Simulation summary

| compound | space group | case | experiment | functional | result |
|---|---|---|---|---|---|
| In3GeO6 | Ia-3, cubic | - | - | r²SCAN, from the optical spectrum | free-carrier plasma energy 3.12 eV |
| TaC (tantalum(IV) carbide) | P63/mmc, hexagonal | - | TaC (Fm-3m): volume = 11.04 Å³/atom (diffraction) | vdW-DF-cx | mean atomic volume 11 Å³/atom |
| TiTa5Re4 | P4/mmm | (105) surface | - | r²SCAN | electron work function 4.8 eV |
| Hf3SiO8 | P-43m, cubic | - | - | r²SCAN | formation energy from the elements -3.6 eV/atom |
| Ca2MgN2 | P21/c | - | - | r²SCAN | modulus of elasticity in shear 42 GPa; modulus of elasticity in tension 103 GPa |
| K2PtS2 | Immm | - | - | r²SCAN+rVV10 | compression modulus 43 GPa |
| GdNi2O4 | Fd-3m | - | - | r²SCAN, with independent particles | Im(ñ) of the film at 365 nm 0.64; real part of the film's complex refractive index at 365 nm 2.20 |
| hafnon (hafnium(IV) silicate) | - | temperature: 300 | thermal conductivity = 11 W/(m K) (polycrystal, 295 K) | r²SCAN | r2SCAN Boltzmann-transport lattice thermal conductivity κl along the best-conducting direction at 300 K 22.25 W m⁻¹ K⁻¹; isotopically pure average lattice thermal conductivity at 300 K (r2SCAN, BTE) 20.44 W m⁻¹ K⁻¹; four-phonon contribution to the total scattering rate of heat-carrying phonons at 300 K (BTE, r2SCAN) 3.2 %; phonon mean free path at 50% cumulative lattice thermal conductivity at 300 K (BTE, r2SCAN) 88.9 nm; r2SCAN-BTE κl ∥ a at 300 K 19.32 W m⁻¹ K⁻¹; κ_lat,b (300 K, BTE, r2SCAN) 19.32 W m⁻¹ K⁻¹ |